Be₂B₂O₅ (No. 44) by HSEsol => computed minimum direct band gap 7.61 eV, ρ 3.19 g/cm³, E_hull (compound itself excluded from the hull) 125 meV atom⁻¹
Rb2CdGeTe4 (I-42m) by HSE06 hybrid DFT => computed minimum direct band gap 1.56 eV, computed electronic band gap Eg with SOC included 1.04 eV
GdMgRuB6 (Pbam) by HSE06 hybrid DFT => computed minimum direct band gap 0.64 eV
RuNbO₅ (No. 2) by HSE06 hybrid DFT => computed minimum direct band gap 1.99 eV
Zn₂CoO₃ (No. 44) by HSE06 hybrid DFT => computed minimum direct band gap 2.13 eV
Ge₂As₂S₇ (No. 14) by HSE06 hybrid DFT => computed minimum direct band gap 3.15 eV
LaHfTaO6 (Pna21) by HSE06 hybrid DFT => computed minimum direct band gap 5.73 eV
Cu3VO4 (I-42m) by r2SCAN+U => computed minimum direct band gap 1.27 eV [measured: optical gap = 1.17 eV (roughly, at an unstated temperature, by diffuse reflectance, on a powder)]
KDy₂CuO₄ (No. 10) by r2SCAN+U (remark: 4f levels left out) => computed minimum direct band gap 3.80 eV
BeGaAsTe (Pna21) by r2SCAN+rVV10 => computed minimum direct band gap 1.66 eV
zircon-type scandium vanadate by r2SCAN meta-GGA => computed minimum direct band gap 3.02 eV [measured: optical gap = 3.49 eV (77 K, lowest band of the luminescence excitation spectrum)]
Fe2Ge3 (P-4c2) by HSE06 hybrid DFT => computed minimum direct band gap 0.41 eV